Calculated properties

With DSH, we obtain for Li$_2$SrGeSe$_2$S$_2$ [Fmm2] a theoretical bandgap energy of 3.59 eV. Calculations on wurtzite beryllium sulfide [P6$_3$mc] with HSE06 yield a theoretical bandgap energy of 4.59 eV. In the lab, BeS (F-43m) shows a band gap of 5.5 eV. Calculations on CsHF [C2/m] (at p = 4.5 GPa) with HSE06 yield a theoretical bandgap energy of 7.37 eV. With r²SCAN, we obtain for SrGe$_5$Te$_6$ [C2/m] a theoretical bandgap energy of 0.87 eV. With SCAN+rVV10, we obtain for ordered In$_{0.5}$Al$_{0.25}$Ga$_{0.25}$P$_{0.25}$As$_{0.75}$ [Cm] a theoretical bandgap energy of 0.88 eV. Calculations on ZrGe2C3 [Imm2] (on the lattice of ZrSi2C3) with GW (G0W0 from r2SCAN) yield a theoretical bandgap energy of 1.06 eV. Calculations on BaHgSn [P-6m2] with LDA yield a theoretical bandgap energy of 0.00 eV. Calculations on TiSn$_2$Se$_6$ [C2/m] (under biaxial strain of -2% in the (001) plane) with optB88-vdW yield a theoretical bandgap energy of 0.00 eV. Calculations on delafossite silver indium oxide (+2% uniaxial deformation along [11-20]) with r2SCANh yield a theoretical bandgap energy of 1.44 eV. Measurements on unstrained AgInO2 (3-layer polytype, R-3m) find a band gap of 2.05 eV (powder, diffuse reflectance). Calculations on H$_4$SnNBr$_3$ [R3] with HSE06 yield a theoretical bandgap energy of 2.90 eV. With sX-LDA, we obtain for RhB [P63/mmc] a theoretical bandgap energy of 0.00 eV. With DD-RSH-CAM+SOC, we obtain for Li$_6$YLuAs$_4$ [C2/m] (+3% equibiaxial strain in (100), other strain components zero) a theoretical bandgap energy of 0.62 eV. Calculations on CaCdYZn [P4mm] with HSE06 yield a theoretical bandgap energy of 0.00 eV. With HSEsol, we obtain for MgBeGe2P4 [I-4] a theoretical bandgap energy of 1.86 eV. With CAM-B3LYP, we obtain for wurtzite InN [P63mc] a theoretical bandgap energy of 3.47 eV. Experimentally, it has a band gap of 0.7 eV (photoluminescence). Calculations on MgAg2SnS4 [P-42m] with LDA+SOC yield a theoretical bandgap energy of 0.36 eV. With optB88-vdW, we obtain for In3AlP2Sb2 [Pm] a theoretical bandgap energy of 0.00 eV. Calculations on Ba2MgF6 [I4/mmm] (+1.5% biaxial strain in the (001) plane) with HLE17 yield a theoretical bandgap energy of 8.57 eV. With HSE06, we obtain for CsCl-type nickel monoaluminide (under +2.25% shear between [001] and [110]) a theoretical bandgap energy of 0.00 eV. In the lab, unstrained NiAl (CsCl structure, Pm-3m) shows a band gap of 0 eV (metallic, no gap). With HSE06, we obtain for CdAg [P4/nmm] (with the lattice vectors of AuAg) a theoretical bandgap energy of 0.00 eV. As measured, unstrained CdAg (Pm-3m) has a band gap of 0 eV (metallic, no gap). Calculations on La$_2$Zn$_2$I [P-6m2] with HISS yield a theoretical bandgap energy of 0.00 eV. Calculations on KLiS [P63/mmc] with DD-r2SCANH yield a theoretical bandgap energy of 4.89 eV. With HSE06, we obtain for Sr4SbCl5 [Immm] a theoretical bandgap energy of 2.06 eV. With AM05, we obtain for Ba$_2$SrB$_2$O$_6$ [R-3m] a theoretical bandgap energy of 3.70 eV.